PBE+D3(BJ) predicts that an isolated sheet of PbGeAs₂ (space group Cm) (2-layer-thick film) has an electron affinity of 4.5 eV. PBE+D3(BJ) gives SrCa₂F₆(110) surface (space group Immm) (13.0 Å thick layer) an electron affinity of 1.4 eV. HSE06@PBE predicts that the (010) surface of demicheleite-(I) (BiSI) (space group Pnma) (4.2 Å film) has an electron affinity of 3.8 eV. Experimentally, BiSI (Pnma) has an electron affinity of 4.3 eV (film, nanostructure, UPS ionisation energy minus optical gap). DFT-PBEsol gives ordered GaP₀.₈As₀.₂(010) surface (space group Cm) (3.9 Å thick layer) an electron affinity of 3.8 eV.